Computed values

| compound | space group | system | theory | remark | result | observed |
|---|---|---|---|---|---|---|
| magnesium metasilicate (MgSiO3) | No. 161 | - | DFT-PBE | without LO-TO splitting | ω_max(Γ) 809 cm-1 | MgSiO3 (R-3): highest zone-centre phonon = 802 cm⁻¹ (powder, 293 K, Raman spectroscopy) |
| nickel tin antimonide Ni12Sn3Sb | No. 25 | - | MACE-MPA-0 (machine-learned potential) | - | lowest zone-center optical phonon frequency (negative if imaginary) 67.34 cm-1 | - |
| NiCuAl2 | P2/m | +1% biaxial strain in the (001) plane, other dimensions held | PET-OMat-S (machine-learned potential) | - | energy relative to the unstrained structure 2.544 meV per atom; mean in-plane stress σ∥ (positive = tensile) 3.018 GPa | - |
| LaLuO3 | P3m1 | - | DFT-PBE | - | second-order elastic constant C11 204.7 GPa; second-order elastic constant C12 137.8 GPa; second-order elastic constant C13 75.23 GPa; second-order elastic constant C33 138.0 GPa; second-order elastic constant C44 61.95 GPa | - |
| Ni-Cu-Al compound NiCuAl | No. 8 | -2.4% uniaxial deformation along [001] | DFT-PBEsol | - | density of states N(E) averaged over approximately EF ± 0.2 eV 0.502 states/eV per atom | - |
| aluminum gallium antimonide Al5GaSb6 | No. 157 | - | DFT-PBEsol | - | formation enthalpy -0.10 eV per atom | - |
| tin titanium molybdenum telluride SnTiMoTe6 | No. 8 | - | rev-vdW-DF2 | - | minimum first-shell coordination distance d_min of Sn 2.951 Å; largest Sn–ligand distance in the first coordination shell 3.040 Å | - |
| NiClI | No. 160 | at 1 GPa | PBE+D3(BJ) | - | average volume per atom 23.0 Å³ per atom | - |
| SnSi2Ge3 | No. 44 | -1% uniaxial deformation along [001] | optB88-vdW | - | computed energy band gap 0.15 eV | - |
| ordered MoS0.25Se1.75 | No. 8 | at 4 GPa | GFN1-xTB (tight binding) | - | average volume per atom 18.6 Å³ per atom | - |
| PtPb3Se3Te | No. 123 | - | PW91 | doubtful: it includes the strain energy of another functional's geometry | formation enthalpy -0.22 eV per atom | - |
| potassium platinum carbide K2PtC2 | No. 164 | +1% uniaxial deformation along [11-20] | GLLB-SC | doubtful | me* 0.36 m0 | - |
| strontium hafnate (SrHfO3) | No. 127 | - | SevenNet-l3i5 (machine-learned potential) | - | relative energy vs. the Pm-3m polymorph -20.37 meV per atom | - |
| Ti-Ta compound TiTa | No. 65 | -0.5% biaxial strain parallel to (010) | EAM (force field) | - | energy relative to the unstrained structure 0.687 meV per atom; mean in-plane stress σ∥ (positive = tensile) -1.245 GPa | - |
| cesium yttrium cadmium selenide CsYCdSe3 | No. 63 | +1% biaxial strain parallel to (010) | DFT-PBE | - | cell parameter a 4.345 Å; lattice constant b 16.26 Å; c-axis lattice parameter 11.32 Å; crystal density 4.743 g/cm^3; average nearest-neighbor distance 2.870 Å; minimum first-shell coordination distance d_min of Cd 2.629 Å | CsYCdSe3 (Cmcm): a = 4.239, b = 15.819, c = 11.064 Å (153 K, diffraction, on the paper's own axes); unstrained CsYCdSe3 (orthorhombic, Cmcm): density = 5.114 g/cm³ (153 K, calculated from X-ray cell) |
| ordered In0.75Ga0.25Te0.5Se0.5 | No. 156 | - | rev-vdW-DF2 | without LO-TO splitting | ω_max(Γ) 233 cm-1 | - |